TPSS run on Fe2CoNi (space group Cmmm) finished: magnetic moment per atom = 1.8 μ_B/atom
DFT-PBE run on ZnNiNb3 (space group I4mm), -0.8% axial strain in the [100] direction finished: calculated energy gap = 0.0 eV
PET-MAD-S 1.6 (machine-learned potential) run on Th2Ge (space group I4/mcm) finished: ΔEf = -0.7 eV/atom
HSEsol run on Nb2Mo2O11 (space group R-3m), on the lattice of V2Mo2O11 finished: calculated minimum direct band gap = 3.524 eV
LAK run on Ti2HfSi3 (space group Cmmm) (remark: doubtful: it includes the strain energy of another functional's geometry) finished: ΔEf = -0.4 eV/atom
MACE-MPA-0 (machine-learned potential) run on δ-Ni2Al3 (space group P-3m1) finished: ΔEf = -0.6 eV/atom; vs experimental value: formation enthalpy = -282.4 kJ/mol (hexagonal, 298 K)
PET-OMAD-S (machine-learned potential) run on SiMo4Ge7 (space group Pm), (001) biaxial strain, ε = +1% finished: strain energy per atom = 3.244 meV/atom, direction-averaged in-plane stress σip (positive for tension) = 3.354 GPa
DFT-PBEsol run on Al4HgMgO8 (space group F-43m) finished: ΔEf = -2.6 eV/atom
DFT-PBEsol run on FeCrLa2O6 (space group R-3) (remark: doubtful) finished: mass density = 7.308 g/cm³, average nearest-neighbor distance = 2.016 Å, lattice parameter a = 5.406 Å, length of lattice vector c = 12.97 Å, average distance from the Fe site to its 6 nearest neighbors = 1.926 Å
GFN1-xTB (tight binding) run on SiC (silicon carbide) (space group P63/mmc), under 2 GPa finished: cell volume per atom = 14 Å^3/atom; vs experimental value: SiC (R3m) at ambient pressure: volume = 10.33 Å³/atom (diffraction)
revPBE+D3(BJ) run on AlGa3N4 (space group Cm), Cm atomic arrangement with 29% mixed pairs (remark: doubtful: it includes the strain energy of another functional's geometry) finished: E_rel (reference: Cm ordering, 33% unlike pairs) = -1.084 meV/atom
DFT-PBE run on Si3C2 (space group Cm), +1.6% axial strain in the [010] direction finished: longest Si–neighbour distance in the first coordination sphere = 2.392 Å, strain averaged over the two transverse directions = -0.192 %
DFT-PBE run on PbCdAs2 (space group P-4m2), under 8 GPa finished: calculated energy gap = 0.0 eV
DFT-PBE run on TaScB4 (space group Pmmm), (001) biaxial strain, ε = -1% finished: longest B–neighbour distance in the first coordination sphere = 1.816 Å, strain component in the direction normal to (001) = 0.311 %
LAK run on AlNiHf (space group P-62m) finished: density of states N(E) averaged over approximately EF ± 0.2 eV = 0.349 states/eV per atom
DFT-PBEsol run on Co3Y (space group R-3m), (0001)-plane biaxial strain: -2.4%, cell clamped out of plane finished: magnetic moment per atom = 0.7 μ_B/atom; vs experimental value: unstrained Co3Y (R-3m): saturation moment per atom = 0.38 μB (crystalline, average Co moment)
DFT-PBE run on Al2CoW (space group P4/mmm) finished: density of states N(E) averaged over approximately EF ± 0.2 eV = 0.524 states/eV per atom, average Fermi velocity = 4.220 10⁵ m/s
LAK run on ZrPtS4 (space group P2/m) finished: directionally averaged hole effective mass (harmonic mean) = 0.567 m0
AM05 run on Al6GaSbAs6 (space group Cm) (remark: doubtful) finished: conduction-band effective mass = 0.33 m0
Stillinger-Weber (force field) run on HgCdSe2 (space group P-4m2), (001) biaxial strain, ε = +1% finished: cell volume per atom = 28 Å^3/atom
DFT-PBE run on PbCdF4 (space group P4/mmm), +3% uniaxial strain along [110] finished: strain averaged over the two transverse directions = -0.845 %
DFT-PBEsol run on Cu2FCl (space group P4/mmm) finished: mass density = 5.659 g/cm³, average nearest-neighbor distance = 2.229 Å, lattice parameter a = 3.457 Å, length of lattice vector c = 4.459 Å, average distance from the Cu site to its 6 nearest neighbors = 2.373 Å
PET-OMat-S (machine-learned potential) run on Bi2CoLi6 (space group P-62m) finished: ΔEf = -0.1 eV/atom
DFT-PBE run on Ir3CeB2 (space group P6/mmm), fixed LuIr3B2 cell (remark: doubtful) finished: density of states N(E) averaged over approximately EF ± 0.2 eV = 0.680 states/eV per atom
rev-vdW-DF2 run on AlBN2 (space group Pm), (001) biaxial strain, ε = +2.4% finished: longest B–neighbour distance in the first coordination sphere = 1.376 Å, strain component in the direction normal to (001) = -1.382 %
DFT-PBE run on Ta6CN2 (space group P312), uniaxially strained by +2.4% along [0001], zero transverse strain finished: density of states N(E) averaged over approximately EF ± 0.2 eV = 0.298 states/eV per atom
PET-OMAD-S (machine-learned potential) run on cubic zirconium mononitride, (001) biaxial strain, ε = +0.8% finished: strain energy per atom = 2.677 meV/atom, direction-averaged in-plane stress σip (positive for tension) = 4.432 GPa
AM05 run on AlIn2YO6 (space group R3), +1.6% axial strain in the [0001] direction finished: directionally averaged hole effective mass (harmonic mean) = 2.278 m0, strain energy per atom = 1.623 meV/atom, stress along the uniaxial loading direction (positive for tension) = 2.959 GPa
DFT-PBE run on Cd2BaP2 (space group P-3m1), (11-20) biaxial strain, ε = +1% (remark: doubtful) finished: one-third of the trace of the high-frequency dielectric tensor = 12.80, directionally averaged long-wavelength refractive index = 3.578
MACE-MPA-0 (machine-learned potential) run on ScNbB4 (space group Pmmm) finished: cell volume per atom = 10 Å^3/atom
MACE-MPA-0 (machine-learned potential) run on cubic GeTiO3, under 3 GPa finished: cell volume per atom = 12 Å^3/atom
MACE-MPA-0 (machine-learned potential) run on NiTi3Si4 (space group Pm), -0.75% axial strain in the [001] direction finished: cell volume per atom = 14 Å^3/atom